[AM05] Au4HfSc (C2/m), +3% shear strain between [001] and [010]: DOS near EF (about ±0.2 eV) = 0.227 states/eV per atom
[DFT-LDA] Co3Mn (P4/mmm): DOS near EF (about ±0.2 eV) = 1.599 states/eV per atom, degree of spin polarisation around EF = -24.22 %, largest single-site spin moment (m_max) = 2.549 μB [expt.: Co0.75Mn0.25 (alloy, Fm-3m): ordered moment = 0.6 μB (for Co, average moment)]
[r2SCAN-L] CoPdTi6 (I4/mmm): DOS near EF (about ±0.2 eV) = 1.206 states/eV per atom
[r2SCAN+rVV10] Cr4TaW4 (I4/mmm): DOS near EF (about ±0.2 eV) = 0.491 states/eV per atom
[DFT (PBEsol)] Co4LiGaGe2 (P4/mmm): DOS near EF (about ±0.2 eV) = 0.633 states/eV per atom
[HSE12s] AuHg4 (I4/mmm), on the lattice of AuAg4: DOS near EF (about ±0.2 eV) = 0.287 states/eV per atom
[HSE06 hybrid DFT] B3Zr2 (Cmcm): DOS near EF (about ±0.2 eV) = 0.266 states/eV per atom, polycrystalline shear modulus in the Voigt-Reuss-Hill approximation = 203.8 GPa, Young's modulus E in the Hill approximation = 466.4 GPa, νH = 0.144, polycrystalline longitudinal sound velocity = 8.865 km/s, polycrystalline transverse sound velocity = 5.716 km/s
[DFT (PBEsol)] Ni4PdSr (P-6m2): DOS near EF (about ±0.2 eV) = 1.147 states/eV per atom, degree of spin polarisation around EF = -46.28 %, largest single-site spin moment (m_max) = 0.518 μB
[DFT (PBEsol)] CaMoF6 (R-3m), on the lattice of SrMoF6: DOS near EF (about ±0.2 eV) = 0.950 states/eV per atom, degree of spin polarisation around EF = 100 %, largest single-site spin moment (m_max) = 1.056 μB
[r2SCAN meta-GGA] CuIn3 (P6_3/mmc): DOS near EF (about ±0.2 eV) = 0.375 states/eV per atom, ΔE relative to P3m1 = 54.16 meV/atom
[MS-PBEl] Hf6MoSi (Pm-3): DOS near EF (about ±0.2 eV) = 1.603 states/eV per atom
[rMS-RPBEl] B2CaPt6 (P6/mmm), at 3 GPa: DOS near EF (about ±0.2 eV) = 0.294 states/eV per atom
[SCAN] P2Ta (P6/mmm): DOS near EF (about ±0.2 eV) = 0.590 states/eV per atom, Fermi-surface average of vF = 7.442 10⁵ m/s
[MS1] AuPdV2 (P4/mmm), on the lattice of V2PdCu: DOS near EF (about ±0.2 eV) = 0.893 states/eV per atom, Fermi-surface average of vF = 3.386 10⁵ m/s
[optB86b-vdW] TaHf2Cr4Mo (Pmmm), on the lattice of TaNb2Cr4Mo: DOS near EF (about ±0.2 eV) = 1.132 states/eV per atom
[r2SCAN meta-GGA] Co5IrMo2 (Amm2): DOS near EF (about ±0.2 eV) = 0.608 states/eV per atom, degree of spin polarisation around EF = 18.60 %, largest single-site spin moment (m_max) = 1.128 μB